* TiZr₂Si₂ (P4/mbm): DFT-r2SCAN resistivity from phonons at 300 K (in the basal plane) 49.64 μΩ cm, resistivity from phonons at 300 K (along c) 45.07 μΩ cm, electron-phonon coupling constant λ 0.376, electrons' mean free path at 300 K 3.608 nm
* Sc₂S (P3̄m1), constrained to the Sc₂Se lattice: DFT-PBEsol resistivity from phonons at 300 K (in the basal plane) 60.26 μΩ cm, resistivity from phonons at 300 K (along c) 54.27 μΩ cm, electron-phonon coupling constant λ 0.280, electrons' mean free path at 300 K 3.602 nm
* LuZr₄ (I4/m), constrained to the ScZr₄ lattice: DFT-r2SCAN resistivity from phonons at 300 K (in the basal plane) 65.57 μΩ cm, resistivity from phonons at 300 K (along c) 67.08 μΩ cm, electron-phonon coupling constant λ 1.313, electrons' mean free path at 300 K 1.532 nm
* YZrZn₂ (P4/mmm): DFT-r2SCAN resistivity from phonons at 300 K (in the basal plane) 49.45 μΩ cm, resistivity from phonons at 300 K (along c) 91.65 μΩ cm, electron-phonon coupling constant λ 0.419, electrons' mean free path at 300 K 3.373 nm
* PtGe (R-3m): DFT-PBEsol resistivity from phonons at 300 K (in the basal plane) 7.837 μΩ cm, resistivity from phonons at 300 K (along c) 10.58 μΩ cm, electron-phonon coupling constant λ 0.461, electrons' mean free path at 300 K 11.50 nm
* Sr2Cu2InSi (P4mm): DFT-r2SCAN resistivity from phonons at 300 K (in the basal plane) 21.29 μΩ cm, resistivity from phonons at 300 K (along c) 143.2 μΩ cm, electron-phonon coupling constant λ 0.416, electrons' mean free path at 300 K 6.649 nm
* PdAu (P-3m1): DFT-PBEsol (remark: doubtful) resistivity from phonons at 300 K (in the basal plane) 8.432 μΩ cm; vs measured: PdAu (alloy, Fm-3m): resistivity = 23.53 μΩ cm (293 K, recommended value from a critical evaluation of measurements)
* YAg₂Al (P6₃/mmc), constrained to the YPd₂Al lattice: DFT-PBEsol resistivity from phonons at 300 K (in the basal plane) 15.09 μΩ cm, resistivity from phonons at 300 K (along c) 38.52 μΩ cm, electron-phonon coupling constant λ 0.383, electrons' mean free path at 300 K 6.685 nm
* Sc2RuPd (P4/mmm): DFT-r2SCAN resistivity from phonons at 300 K (in the basal plane) 7.528 μΩ cm, resistivity from phonons at 300 K (along c) 3.925 μΩ cm, electron-phonon coupling constant λ 0.087, electrons' mean free path at 300 K 38.58 nm
* CaCuZn₂ (R3m): DFT-r2SCAN resistivity from phonons at 300 K (in the basal plane) 8.698 μΩ cm, resistivity from phonons at 300 K (along c) 35.58 μΩ cm, electron-phonon coupling constant λ 0.481, electrons' mean free path at 300 K 9.340 nm
* Sr₂CaCu (P4mm), constrained to the Sr₂CaAu lattice: DFT-r2SCAN resistivity from phonons at 300 K (in the basal plane) 24.90 μΩ cm, resistivity from phonons at 300 K (along c) 18.13 μΩ cm, electron-phonon coupling constant λ 0.244, electrons' mean free path at 300 K 11.49 nm
* Ta5As2P3 (P-6m2): DFT-PBEsol (remark: doubtful) resistivity from phonons at 300 K (in the basal plane) 28.88 μΩ cm, resistivity from phonons at 300 K (along c) 13.87 μΩ cm, electron-phonon coupling constant λ 0.071, electrons' mean free path at 300 K 27.02 nm
* MoNi₃Zn₂ (P4/mmm): DFT-r2SCAN resistivity from phonons at 300 K (in the basal plane) 14.51 μΩ cm, resistivity from phonons at 300 K (along c) 13.71 μΩ cm, electron-phonon coupling constant λ 0.303, electrons' mean free path at 300 K 8.388 nm
* palladium monogermanide (P4/nmm): DFT-PBEsol resistivity from phonons at 300 K (in the basal plane) 12.78 μΩ cm, resistivity from phonons at 300 K (along c) 7.210 μΩ cm, electron-phonon coupling constant λ 0.258, electrons' mean free path at 300 K 17.27 nm; vs measured: PdGe (Pnma): resistivity = 30 μΩ cm (film, 295 K)
* CaRh₄P₃ (P4/mmm): DFT-r2SCAN resistivity from phonons at 300 K (in the basal plane) 20.34 μΩ cm, resistivity from phonons at 300 K (along c) 22.98 μΩ cm, electron-phonon coupling constant λ 0.275, electrons' mean free path at 300 K 12.49 nm
* Zr₂AuC (P6₃/mmc): DFT-r2SCAN resistivity from phonons at 300 K (in the basal plane) 53.34 μΩ cm, resistivity from phonons at 300 K (along c) 78.39 μΩ cm, electron-phonon coupling constant λ 0.824, electrons' mean free path at 300 K 2.287 nm
* WRuIr₂ (P4/mmm): DFT-r2SCAN resistivity from phonons at 300 K (in the basal plane) 11.13 μΩ cm, resistivity from phonons at 300 K (along c) 9.677 μΩ cm, electron-phonon coupling constant λ 0.321, electrons' mean free path at 300 K 12.70 nm
* ZrNb2C2 (R-3m), on the lattice of TaNb2C2: DFT-r2SCAN resistivity from phonons at 300 K (in the basal plane) 14.83 μΩ cm, resistivity from phonons at 300 K (along c) 19.44 μΩ cm, electron-phonon coupling constant λ 0.229, electrons' mean free path at 300 K 15.28 nm
* ordered W₂.₅Mo₀.₅Si (P4̄m2), constrained to the V₅MoSi₂ lattice: DFT-r2SCAN resistivity from phonons at 300 K (in the basal plane) 8.221 μΩ cm, resistivity from phonons at 300 K (along c) 8.862 μΩ cm, electron-phonon coupling constant λ 0.353, electrons' mean free path at 300 K 11.24 nm
* LaNiZnGe (R3m): DFT-r2SCAN resistivity from phonons at 300 K (in the basal plane) 39.24 μΩ cm, resistivity from phonons at 300 K (along c) 101.2 μΩ cm, electron-phonon coupling constant λ 0.785, electrons' mean free path at 300 K 3.792 nm
* SrLaAg₂P₂ (P3̄m1): DFT-r2SCAN resistivity from phonons at 300 K (in the basal plane) 58.10 μΩ cm, resistivity from phonons at 300 K (along c) 236.8 μΩ cm, electron-phonon coupling constant λ 0.390, electrons' mean free path at 300 K 4.247 nm
* V2IrC (R3m): DFT-r2SCAN resistivity from phonons at 300 K (in the basal plane) 16.92 μΩ cm, resistivity from phonons at 300 K (along c) 34.53 μΩ cm, electron-phonon coupling constant λ 0.241, electrons' mean free path at 300 K 8.170 nm
* ScZrAu₆ (P4/mmm), constrained to the ScZrRh₆ lattice: DFT-r2SCAN resistivity from phonons at 300 K (in the basal plane) 47.72 μΩ cm, resistivity from phonons at 300 K (along c) 41.84 μΩ cm, electron-phonon coupling constant λ 0.677, electrons' mean free path at 300 K 2.901 nm
* LaPt₂Al (R3̄m): DFT-r2SCAN resistivity from phonons at 300 K (in the basal plane) 15.76 μΩ cm, resistivity from phonons at 300 K (along c) 32.08 μΩ cm, electron-phonon coupling constant λ 0.481, electrons' mean free path at 300 K 7.178 nm
* TaRh2Ni (P4/mmm): DFT-r2SCAN resistivity from phonons at 300 K (in the basal plane) 19.54 μΩ cm, resistivity from phonons at 300 K (along c) 22.23 μΩ cm, electron-phonon coupling constant λ 0.302, electrons' mean free path at 300 K 7.171 nm
* Ta3MoGa2C2 (P3m1): DFT-r2SCAN resistivity from phonons at 300 K (in the basal plane) 19.34 μΩ cm, resistivity from phonons at 300 K (along c) 111.0 μΩ cm, electron-phonon coupling constant λ 0.503, electrons' mean free path at 300 K 5.693 nm
* CaMg6Y (P4/mmm): DFT-r2SCAN resistivity from phonons at 300 K (in the basal plane) 17.28 μΩ cm, resistivity from phonons at 300 K (along c) 14.06 μΩ cm, electron-phonon coupling constant λ 0.315, electrons' mean free path at 300 K 8.790 nm
* TaCu₅ (P6̄2m): DFT-r2SCAN resistivity from phonons at 300 K (in the basal plane) 11.81 μΩ cm, resistivity from phonons at 300 K (along c) 18.61 μΩ cm, electron-phonon coupling constant λ 0.208, electrons' mean free path at 300 K 10.76 nm
* NbAuAl (P63/mmc): DFT-r2SCAN resistivity from phonons at 300 K (in the basal plane) 74.98 μΩ cm, resistivity from phonons at 300 K (along c) 48.05 μΩ cm, electron-phonon coupling constant λ 0.543, electrons' mean free path at 300 K 3.119 nm
* SrCuGaN (P4/nmm): DFT-r2SCAN resistivity from phonons at 300 K (in the basal plane) 18.99 μΩ cm, resistivity from phonons at 300 K (along c) 189.7 μΩ cm, electron-phonon coupling constant λ 0.475, electrons' mean free path at 300 K 8.525 nm
* CaZnSn (P6₃/mmc), constrained to the BaZnSn lattice: DFT-r2SCAN (remark: doubtful) resistivity from phonons at 300 K (in the basal plane) 306.8 μΩ cm, resistivity from phonons at 300 K (along c) 657.3 μΩ cm, electron-phonon coupling constant λ 0.941, electrons' mean free path at 300 K 3.246 nm
* Pt₃Cu (I4/mmm): DFT-PBEsol resistivity from phonons at 300 K (in the basal plane) 18.21 μΩ cm, resistivity from phonons at 300 K (along c) 27.48 μΩ cm, electron-phonon coupling constant λ 0.458, electrons' mean free path at 300 K 5.487 nm